Computed values

trigonal cadmium beryllium zinc sulfide (CdBeZn2S4) (space group P3m1, No. 156), +6.75% shear, axes [1-100] and [0001] by WC → theoretical smallest direct gap 1.647 eV
monoclinic Pt2ZrSe5Te (space group Cm, No. 8) by DSH+SOC → theoretical smallest direct gap 0.771 eV
tetragonal indium gallium aluminum nitride (In2GaAl2N5) (space group I-4m2, No. 119) by LDA → theoretical smallest direct gap 1.047 eV
tetragonal silicon disulfide (space group I-42d, No. 122) by HSE06 → theoretical smallest direct gap 4.301 eV
monoclinic ZnCd5SeS3Te2 (space group Cm, No. 8), biaxially strained by -1% in the (010) plane by HSE06 → theoretical smallest direct gap 1.458 eV, energy relative to the unstrained cell 1.376 meV/atom, mean in-plane stress, positive in tension -0.782 GPa
trigonal Ga2B4As3Sb3 (space group P3m1, No. 156) by HSE06 → theoretical smallest direct gap 0.839 eV
orthorhombic TaGa2AsO8 (space group Cmmm, No. 65) by HSE06 → theoretical smallest direct gap 3.090 eV
orthorhombic rhodium gallium sulfide (RhGaS) (space group Pmn21, No. 31), uniaxially strained by +2% along [010] by HISS → theoretical smallest direct gap 1.175 eV, energy relative to the unstrained cell 4.148 meV/atom, uniaxial stress, positive in tension 4.208 GPa
trigonal Sr2TeCl2 (space group P-3m1, No. 164) by r²SCAN → theoretical smallest direct gap 3.753 eV
Ag2CdSiS4 (space group Pmn21), -1.2% biaxial strain in the (010) plane by DD-PBE0 → theoretical smallest direct gap 2.359 eV [expt.: unstrained Ag2CdSiS4 (Pmn21): band gap = 2.56 eV (powder, diffuse reflectance)]
rhombohedral B4PAs2Sb (space group R3m, No. 160), +1% (11-20) biaxial strain, out-of-plane dimension fixed by r²SCANh → theoretical smallest direct gap 2.332 eV, energy relative to the unstrained cell 3.212 meV/atom, mean in-plane stress, positive in tension 3.557 GPa
tetragonal zinc gallium tin nitride (ZnGa6SnN8) (space group P-42m, No. 111) by HISS → theoretical smallest direct gap 2.888 eV
K2LiIrBr6 (space group P-3m1) by rev-vdW-DF2 → theoretical smallest direct gap 1.502 eV
rhombohedral Lu2MgSiO6 (space group R-3, No. 148) by HSE06 → theoretical smallest direct gap 6.968 eV
3C-aluminum nitride, P = 3 GPa by PBEsol → theoretical smallest direct gap 4.202 eV [expt.: AlN (F-43m): smallest direct gap = 5.93 eV (film, spectroscopic ellipsometry)]
orthorhombic PbGeO4 (space group Pnc2, No. 30), at the lattice parameters of SnGeO4 by v2-sregTM → theoretical smallest direct gap 1.115 eV
ZnGa2SnN4 (space group Pmm2) by HSE06 → theoretical smallest direct gap 1.098 eV
tetragonal magnesium zinc telluride (MgZnTe2) (space group I-42d, No. 122), biaxially strained by +0.5% in the (110) plane by HSE06 → theoretical smallest direct gap 2.642 eV, energy relative to the unstrained cell 0.359 meV/atom, mean in-plane stress, positive in tension 0.366 GPa
Ba3Sc2Cu2O5S2 (space group I4/mmm), -1.5% uniaxial strain along [001] by GW (G0W0@HSE06) → theoretical smallest direct gap 3.269 eV [expt.: unstrained Ba3Sc2Cu2O5S2 (I4/mmm): band gap = 3.27 eV (powder, diffuse reflectance)]
rhombohedral Zn4Se3Te (space group R3m, No. 160) by B1WC → theoretical smallest direct gap 1.395 eV
trigonal V2Ag2MgBaO8 (space group P-3, No. 147), uniaxially strained by +1.5% along [1-100] by HSE06 → theoretical smallest direct gap 4.658 eV, energy relative to the unstrained cell 0.932 meV/atom, uniaxial stress, positive in tension 1.469 GPa
Cd2Pb2STe3 (space group P3m1), on the lattice of Cd2Hg2STe3 by r²SCAN → theoretical smallest direct gap 1.420 eV
tetragonal Sr2K2AsP (space group P-4m2, No. 115) by PBEsol+SOC → theoretical smallest direct gap 1.001 eV
orthorhombic indium vanadate (space group Cmcm, No. 63), uniaxially strained by -1.6% along [100] by LDA → theoretical smallest direct gap 3.086 eV